Simulation summary

| Formula | Space group | Case | Functional | Remark | Result | experiment |
|---|---|---|---|---|---|---|
| NaAgMoO4 | Imma | - | DFT (r2SCAN) | - | shear modulus 22 GPa; Young's modulus 59 GPa | - |
| zinc-blende aluminum monophosphide(110) | F-43m, No. 216 | - | DFT (r2SCAN) | - | ionization energy 5.96 eV | - |
| orthorhombic dicobalt phosphide(210) | - | - | DFT (r2SCAN) | on (210), nearest to Co | barrier to splitting gaseous H2O in r2SCAN 0.48 eV; barrier to splitting adsorbed H2O in r2SCAN 0.97 eV; transition-state energy for splitting H2O in r2SCAN 0.48 eV; energy of H2O's fragments side by side in r2SCAN -0.39 eV | - |
| rhombohedral Ba6Mg20In3 | R-3m, No. 166 | - | DFT (r2SCAN) | - | bulk modulus 28 GPa | - |
| trigonal Cu19As2 | P-3, No. 147 | - | DFT (r2SCAN) | - | volume 11.9 Å³ per atom | - |
| trigonal B6O3N4 | P31m, No. 157 | - | a fit to the RPA's screening (on r2SCAN's bands) | - | inverse range of the screening 1.38 Å⁻¹ | - |
| trigonal FeAlN2 | P3m1, No. 156 | - | DFT (r2SCAN) | - | density 4.24 g/cm³; energy above competing phases 65 meV/atom; cohesive energy 5.28 eV/atom | - |
| CuAlBr4 | Pna21 | - | hybrid DFT (HSE06) | - | calculated band gap 4.07 eV | CuAlBr4 (P-42c): optical gap = 4.39 eV (powder, diffuse reflectance onset) |
| WTeO6 | R-3 | (10-11) surface | DFT (r2SCAN) | - | surface energy 1.02 J/m² | - |
| tetragonal Ti2SnO6 | P42/mnm, No. 136 | - | DFT (r2SCAN) | - | calculated least direct gap 2.06 eV | - |
| orthorhombic NaMn2FeO6 | Pnma, No. 62 | - | PBE0 | - | magnetic moment 0.10 μB per atom | - |
| monoclinic K2CuHgInS4 | C2/c, No. 15 | - | DFT (r2SCAN) | - | formation energy -0.84 eV per atom | - |